{"formula": "FeVO3", "sg": "C2", "xc": "r2SCAN+U", "bulk modulus B0 [GPa]": 215}
{"formula": "MnBr2", "sg": "P-3", "xc": "r2SCANh", "calculated minimum direct energy gap [eV]": 4.28, "ρ [g/cc]": 4.42, "observed": "MnBr2 (P-3m1): band gap 4.4 eV (film, 1 layer, 1.7 K, scanning tunnelling spectroscopy); MnBr2 (hexagonal, P-3m1): density 4.39 g/cm³"}
{"formula": "Ba2Mn2Fe7GaO16", "sg": "Pc", "xc": "r2SCAN+U", "bulk modulus B0 [GPa]": 130}
{"formula": "BaY3Si2", "sg": "Pbcm", "xc": "DFT (r2SCAN)", "remark": "the magnetic order is undecided", "magnetic moment per atom [Bohr magnetons per atom]": 0.00}
{"formula": "Co4NiIr5", "sg": "R3m", "xc": "DFT (r2SCAN)", "average volume per atom [Å^3/atom]": 12.8}
{"formula": "CuCF6", "sg": "P21", "xc": "r2SCAN+rVV10", "average volume per atom [Å^3/atom]": 11.9}
{"formula": "Sr2SnTcO6", "sg": "P21/c", "xc": "hybrid DFT (HSE06)", "calculated minimum direct energy gap [eV]": 2.87, "ρ [g/cc]": 6.37, "ΔE vs. competing phases [meV per atom]": 11}
{"formula": "AlTi3S6", "sg": "P-1", "xc": "DFT (r2SCAN)", "bulk modulus B0 [GPa]": 73}
{"formula": "Ti4Fe7CuSn2Ge2", "sg": "Cmm2", "xc": "DFT (r2SCAN)", "average volume per atom [Å^3/atom]": 13.5}
{"formula": "V2O5", "sg": "P21/m", "xc": "r2SCAN+U+rVV10", "ρ [g/cc]": 3.26, "ΔE vs. competing phases [meV per atom]": 68, "observed": "V2O5 (Pmmn): density 3.335 g/cm³"}
{"formula": "CuNiO3", "sg": "Cmmm", "xc": "DFT (r2SCAN)", "ΔE vs. competing phases [meV per atom]": 32, "DOS at the Fermi level [per eV per atom]": 0.29}
{"formula": "Sc2B3N5", "sg": "P21", "xc": "DFT (r2SCAN)", "ρ [g/cc]": 3.02, "ΔE vs. competing phases [meV per atom]": 74, "atomization energy per atom [eV per atom]": 6.68}